CrTi<sub>2</sub>HfN<sub>4</sub> (Pmmm), under biaxial strain of -1% in the (001) plane | rVV10 | density of states within about 0.2 eV of the Fermi level 0.388 states/eV per atom | spin polarisation near the Fermi level -7.49 % | largest spin moment on one atom 1.918 μB
β-H<sub>2</sub>CdO<sub>2</sub>, -1% [0001] uniaxial strain | LDA | volume 9 Å³/atom [experiment: unstrained H2CdO2 (Cm): volume = 9.85 Å³/atom (diffraction)]
Ba3SrSn4O12 (Pmm2), +2.4% uniaxial strain along [100] | MACE-MPA-0 (machine-learned potential) | volume 15 Å³/atom
rock-salt barium monoselenide (Fm-3m), under biaxial strain of +0.75% in the (001) plane | PBEsol (remark: without LO-TO splitting) | highest zone-center phonon 111 cm-1 [experiment: unstrained BaSe (Fm-3m): highest zone-centre phonon = 100 cm⁻¹ (infrared reflection TO mode)]